Computed values

| Crystal | Symmetry | System | Method | Volume [Å³ per atom] | experiment |
|---|---|---|---|---|---|
| hexagonal gadolinium(III) hydride | P63/mmc | (0001) in-plane biaxial strain of +1% | mBEEF | 10.3 | unstrained GdH3 (P-3c1): volume 10.13 Å³/atom (diffraction) |
| orthorhombic Sr4AuZn3 | Pmm2 | (001) in-plane biaxial strain of -1% | r2SCAN | 30.6 | - |